Computed values

Task: estimate the r2SCAN result for orthorhombic Y-Mg compound YMg9 [Cmmm].
Answer: maximum zone-center phonon frequency without the nonanalytic correction 252 1/cm, lowest optical phonon frequency 113 1/cm and frequency of Y vibrating in phase with its periodic images 133 1/cm

Q: What does r2SCAN+rVV10 give for hexagonal potassium indium thorium chloride (KInThCl6) [P-6]?
A: The maximum zone-center phonon frequency without the nonanalytic correction is 262 1/cm, the ν (strongest Raman line) is 262 1/cm, the Raman scattering efficiency of the strongest peak above 50 cm⁻¹ is 338.5 10⁻⁹ per cm and steradian, the strongest-peak-to-total Raman area ratio A_peak/A_total is 29 % and the total Raman scattering efficiency above 50 cm⁻¹ (excluding LO modes) is 1171.7 10⁻⁹ per cm and steradian.

Task: estimate the r2SCAN result for Tb4YN3 [P63/mmc].
Answer: maximum zone-center phonon frequency without the nonanalytic correction 499 1/cm, lowest optical phonon frequency 18 1/cm and frequency of Y vibrating in phase with its periodic images 66 1/cm

Task: estimate the r2SCAN result for Pa2CoB10 [Pbam].
Answer: maximum zone-center phonon frequency without the nonanalytic correction 1265 1/cm, lowest optical phonon frequency 80 1/cm and rms vibrational wavenumber 628 1/cm

Task: estimate the r2SCAN result for monoclinic zirconium vanadate [C2/c].
Answer: maximum zone-center phonon frequency without the nonanalytic correction 1030 1/cm, dS/dΩ of the strongest Raman line within 700–1400 cm⁻¹ 274.6 10⁻⁹ per cm and steradian, peak area of the strongest Raman mode in the 700–1400 cm⁻¹ region normalized to the area of the entire spectrum 19 % and total Raman efficiency S_tot in the 700–1400 cm⁻¹ window without LO lines 839.4 10⁻⁹ per cm and steradian
Experiment gives ZrV2O7 (Pa-3) a highest zone-centre phonon of 1023 cm⁻¹ (powder, 295 K, Raman).

Task: estimate the r2SCAN result for rhombohedral NdAl(BO3)2 [R-3].
Answer: maximum zone-center phonon frequency without the nonanalytic correction 1270 1/cm, Raman scattering efficiency of the strongest peak above 50 cm⁻¹ 16.2 10⁻⁹ per cm and steradian, strongest-peak-to-total Raman area ratio A_peak/A_total 21 % and total Raman scattering efficiency above 50 cm⁻¹ (excluding LO modes) 78.0 10⁻⁹ per cm and steradian

Q: What does r2SCAN give for tetragonal titanium nitride (Ti3N5) [P4/nmm]?
A: The maximum zone-center phonon frequency without the nonanalytic correction is 2112 1/cm, the lowest optical phonon frequency is 42 1/cm and the rms vibrational wavenumber is 566 1/cm.

Q: What does r2SCAN+rVV10 give for SeO2 [P42/mbc]?
A: The maximum zone-center phonon frequency without the nonanalytic correction is 937 1/cm, the frequency of the most intense Raman mode in the 120–400 cm⁻¹ range is 248 1/cm, the dS/dΩ of the strongest Raman line within 120–400 cm⁻¹ is 526.8 10⁻⁹ per cm and steradian, the peak area of the strongest Raman mode in the 120–400 cm⁻¹ region normalized to the area of the entire spectrum is 17 % and the total Raman efficiency S_tot in the 120–400 cm⁻¹ window without LO lines is 1275.6 10⁻⁹ per cm and steradian.

Task: estimate the r2SCAN result for BeTaN2 [P63mc].
Answer: maximum zone-center phonon frequency without the nonanalytic correction 919 1/cm, lowest optical phonon frequency 63 1/cm and rms vibrational wavenumber 434 1/cm

Task: estimate the r2SCAN result for hexagonal iron mononitride [P63mc].
Answer: maximum zone-center phonon frequency without the nonanalytic correction 587 1/cm

Task: estimate the r2SCAN+U result for LuCuO2 [R-3m].
Answer: maximum zone-center phonon frequency without the nonanalytic correction 679 1/cm, fraction of the total IR intensity in the strongest line 63 %, maximum IR mode intensity 1301 km/mol per formula unit, total integrated infrared absorption intensity per unit volume 35.66 km/mol per Å³ and wavenumber of the most intense infrared absorption band 315 1/cm

Task: estimate the r2SCAN result for Co2Al2Si [P-3m1].
Answer: maximum zone-center phonon frequency without the nonanalytic correction 401 1/cm, lowest optical phonon frequency 232 1/cm and rms vibrational wavenumber 285 1/cm